Al4Ga2Zn8Ni13FeTi2 (Amm2) was studied in DFT-r2SCAN, where its rigidity modulus equals 49 GPa and its Young's modulus equals 132 GPa.
SrGeOSe2 (P212121) was studied in PBEsol with ACBN0's U's, where its site-averaged ACBN0 Hubbard correction U for the p manifold of the anion with the highest electronegativity equals 2.6 eV.
Within DFT-r2SCAN, ZnFe5B2 (I4/mcm) is found to have an E_form of -0.09 eV atom⁻¹.
Ta4Hf3Ba8O24(1 1 0) (Cmmm) was studied in DFT-r2SCAN, where its surface energy σ equals 1.28 J/m².
copper(II) hydrogen sulfate (P21/c) was studied in r2SCAN+U+rVV10 (remark: the magnetic order is undecided), where its maximum local magnetic moment equals 0.78 Bohr magnetons, its magnetic polarization J equals 0.08 T and its energy advantage of parallel spin alignment over the best alternative arrangement equals 0.3 meV per magnetic atom.
Within r2SCAN+rVV10, Zn2FeRuP4O14 (P-1) is found to have a crystal density of 4.32 g/cc, a ΔE vs. competing phases of 89 meV per atom and a crystal binding energy relative to isolated atoms of 5.16 eV atom⁻¹.
In2Ca3N3(1 1 4) (I4/mmm) was studied in DFT-r2SCAN, where its work function φ equals 3.78 eV.
beta-tin was studied in r2SCAN+rVV10, where its volume per atom equals 27.1 A^3/atom. In experiments on it, the volume is 27.06 Å³/atom (298 K, diffraction).
Pt2Pd5Fe2 (C2/m) was studied in DFT-r2SCAN, where its bulk modulus equals 196 GPa.
ZnInS2Cl (I-4) was studied in DFT-HSE06, where its volume per atom equals 25.4 A^3/atom.
Sr5Si2N6(1 1 2) (C2/c) was studied in DFT-r2SCAN, where its surface energy σ equals 1.02 J/m².
ordered Sr0.25Ca0.75Lu2O4 (Pmn21) was studied in DFT-r2SCAN, where its volume per atom equals 13.3 A^3/atom.
Cu2Al2Si5Se8S2 (C2) was studied in r2SCAN+rVV10, where its crystal density equals 3.74 g/cc and its crystal binding energy relative to isolated atoms equals 4.11 eV atom⁻¹.
AgRbCsSeCl (Cmc21) was studied in optB86b-vdW, where its crystal density equals 4.32 g/cc and its ΔE vs. competing phases equals 40 meV per atom.
Within DFT-r2SCAN, gallium nitride(1 0 0) (P42/mnm) is found to have a valence band maximum below the vacuum level of 5.75 eV. Experiment gives GaN (P63mc) an ionisation energy of 7.5 eV (p-type; sum of electron affinity and band gap).
Cs4BeAl3Ti3O12(AsO4) (P1) was studied in DFT-r2SCAN, where its rigidity modulus equals 19 GPa and its Young's modulus equals 49 GPa.
Within DFT-PBEsol, Sc8C5H3 (P-4m2) is found to have a volume per atom of 12.3 A^3/atom.
Within r2SCAN+rVV10, La5ON4(3 1 0) (I4/m) is found to have a surface energy σ of 0.90 J/m².
Within r2SCAN+rVV10, potassium disulfide (P-62m) is found to have a volume per atom of 29.8 A^3/atom.
Within DFT-HSE06, In2SrSe2 (R-3m) is found to have a computed band-gap energy of 1.02 eV.
ordered LiBr0.25Cl0.75 (Pm-3m) was studied in DFT-r2SCAN, where its net magnetization equals 0.00 μ_B/atom.
AlBeNd3S7 (P63mc) was studied in DFT-r2SCAN, where its crystal density equals 4.34 g/cc.
Within DFT-r2SCAN, ReTi2Si (Fm-3m) is found to have an E_form of -0.46 eV atom⁻¹.
Within r2SCAN+U, Ra2Fe2GeO7 (P21) is found to have a computed band-gap energy of 2.82 eV.
Ba3SnSi2O8 (P-3m1) was studied in DFT-r2SCAN, where its volume per atom equals 15.9 A^3/atom.
Ga4ZnCaO8 (F-43m) was studied in HSEsol, where its computed direct gap Eg^dir equals 4.47 eV, its crystal density equals 5.64 g/cc and its ΔE vs. competing phases equals 57 meV per atom.
aluminum fluoride (P-1) was studied in DFT-r2SCAN, where its volume per atom equals 11.0 A^3/atom. Experiment gives AlF3 (R-3c) a volume of 10.90 Å³/atom (diffraction).
CrGd2O6 (C2/c) was studied in DFT-r2SCAN, where its crystal density equals 6.43 g/cc, its ΔE vs. competing phases equals 28 meV per atom and its crystal binding energy relative to isolated atoms equals 6.11 eV atom⁻¹.
perovskite VSrO3 was studied in DFT-r2SCAN, where its maximum local magnetic moment equals 0.82 Bohr magnetons, its magnetic polarization J equals 0.21 T, its absolute value of the spin polarization at EF equals 99 % and its energy advantage of parallel spin alignment over the best alternative arrangement equals 4.2 meV per magnetic atom.
The (100) surface of NiPdTe (P4/nmm) (no spin) was studied in r2SCAN+rVV10 (remark: perhaps lowered by a distortion), where its surface energy σ equals 0.70 J/m².
NbW2B (Cmcm) was studied in DFT-PBEsol, where its bulk modulus equals 304 GPa.
Within G₀W₀@r2SCAN (with r2SCAN's spin-orbit coupling added), K2Sr8Te9 (R-3m) is found to have a computed lowest direct G₀W₀ quasiparticle gap including SOC of 3.26 eV and a computed difference between the direct and fundamental band gaps (G0W0+SOC) of 0.17 eV.